[PET-OMat-S (machine-learned potential)] zinc gallium selenide in Fmm2: volume = 24.9 Å³/atom
[EAM (force field)] FePt5 in P-3m1: lowest optical phonon at the zone centre (negative if imaginary) = 37.26 cm⁻¹
[LAK] WSSe, atomically thin sheet (remark: doubtful): electron affinity = 3.47 eV
[PW91] TiMoN in P21/c: calculated band gap = 0.00 eV
[PET-OMAD-S (machine-learned potential)] B3Bi3N8 in P-6: energy of formation = 0.50 eV/atom
[Tersoff (force field)] wurtzite zinc oxide, +2% strain along the [1-100] axis, no transverse cell relaxation: lowest optical phonon at the zone centre (negative if imaginary) = 136.7 cm⁻¹
[r2SCAN] GeSi2N4 in I-42d: static permittivity = 9.5
[r2SCAN] fcc indium: bulk modulus = 44 GPa; vs observed: In (I4/mmm): bulk modulus 39.6 GPa (isothermal)
[BKS (force field)] SiO2 in P6222, +2% biaxial strain in the (10-10) plane: volume = 14.0 Å³/atom; vs observed: unstrained SiO2 (P6222): volume 13.23 Å³/atom (diffraction)
[MACE-MPA-0 (machine-learned potential)] Ge4N4OS in Cm, ε_biax = -3% in the (001) plane: volume = 14.1 Å³/atom
[PBE] Cd2SeTe in R3m, ε_biax = -1.2% in the (0001) plane: energy relative to the unstrained cell = 2.095 meV/atom, mean in-plane stress, positive in tension = -0.861 GPa
[PBE+U] SrMnF5 in P212121: volume = 15.2 Å³/atom
[PBEsol] wurtzite indium phosphide, +3.6% strain along the [0001] axis, no transverse cell relaxation: energy relative to the unstrained cell = 12.80 meV/atom, uniaxial stress, positive in tension = 4.373 GPa
[HSE06@PBE] SrBi2O6 in P-31m, uniaxially strained by +3% along [0001]: calculated band gap = 2.84 eV; vs observed: unstrained SrBi2O6 (P-31m): optical gap 2.0 eV (diffuse reflectance)
[SCAN] NaLaHf2O6 in P4/mmm, P = 9 GPa: calculated smallest direct gap = 4.311 eV
[PBE] IrPd2NiGe2 in P-4m2, uniaxially strained by +1.6% along [001]: lattice constant a = 3.706 Å, lattice constant c = 6.533 Å, density = 11.27 g/cm³, mean distance to the nearest neighbour = 2.467 Å, shortest distance from Ge to its first shell of neighbours = 2.461 Å, longest distance from Ge to its first shell of neighbours = 2.744 Å